At the LDA+SOC level, a (0 1 0)-oriented surface of orthorhombic AlAu (Pnma, No. 62) (8.8 Å film) shows a surface energy σ of 1.45 J m⁻². At the DFT-PBEsol level, Fe2Co2Al7 (C2/m) shows a minimum atomic pair distance r_min of 2.275 Å. At the PET-OMat-S (machine-learned potential) level, orthorhombic NiLa₃ (Pnma, No. 62) shows a V/N of 30.1 Å³ per atom. According to DFT-PBEsol, a (1 0 0)-oriented surface of monoclinic Sn₂Pb₃Se₂Te₃ (C2/m, No. 12) (12.7 Å film) has a conduction band minimum below the vacuum level of 4.10 eV. At the hybrid DFT (HSE06) level, a (110) film of MgSc3Pd2 (about 12 Å thick, with Cd for the outermost Mg) shows a computed E_g of 0.00 eV. At the r2SCAN+rVV10+SOC level, Ag substituting for Pd in Nb2Mn3Pd (P63/mmc) (1 in 6) (remark: doubtful: the average over energy may be far from the value at the Fermi level itself, and can even change the other way) shows a mean density of states in a window of roughly ±0.4 eV centred on E_F of 0.867 states/eV per atom. At the MS-B86bl level, a (1 1 0)-oriented surface of tetragonal SnAuMg₂ (P4/mmm, No. 123) (9.2 Å film) (remark: doubtful) shows a mean density of states in a window of roughly ±0.2 eV centred on E_F of 0.387 states/eV per atom. At the DFT (r2SCAN) level, Bi_Si in tetragonal RhLaMgSi₂ (I4̄m2, No. 119) (1 in 10) shows a cell parameter a of 4.218 Å, a lattice parameter c of 10.96 Å, a doped-site bond distance d_avg, averaged over the 5 nearest neighbours of 2.804 Å and an atomic volume change ΔΩ/Ω_0 of 3.446 %. According to DFT-PBEsol, a (101̄0)-oriented surface of hexagonal MnFrBr₃ (P6₃/mmc, No. 194) (13.2 Å film) (remark: not the ground state) has a conduction band minimum below the vacuum level of 3.39 eV. At the hybrid DFT (HSE06) level, Pb_Te[0] (site 4 of 7) in triclinic Sn₃CdPb₃Te₇ (P1, No. 1) (28-atom cell) shows a computed E_gap (HOMO-LUMO) of 0.000 eV. According to SevenNet-l3i5 (machine-learned potential), Hf2Ta2Se2Te5S (Cm) (remark: doubtful: it includes the strain energy of another functional's geometry) has a formation energy of -0.76 eV/atom. According to r2SCAN+D3(BJ), a 2D form of trigonal SnInSe₃ (P3̄1m, No. 162) (2 layers) has a cleavage energy E_cl of 0.27 J m⁻². According to hybrid DFT (HSE06), CsRbAuP (P21/m) has a computed widest DOS gap near the Fermi level E_F of 1.382 eV and a computed E_gap (HOMO-LUMO) of 1.382 eV. According to MACE-MPA-0 (machine-learned potential), VFe2Pt6 (Fmmm) has a B_0 of 236 GPa. According to DFT-PBEsol, tetragonal ScCeSi (I4/mmm, No. 139) has a cell parameter a of 4.173 Å, a lattice parameter c of 15.57 Å, a theoretical density of 5.222 g/cc, an avg. NN distance r_NN of 2.914 Å and a minimum atomic pair distance r_min of 2.837 Å. Experimentally, ScCeSi (I4/mmm) has a = 4.295, c = 15.78 Å (diffraction). According to DFT (r2SCAN), orthorhombic MoTa₃ (Immm, No. 71) has a cell parameter a of 3.241 Å, a b-axis lattice constant of 4.634 Å and a lattice parameter c of 9.247 Å.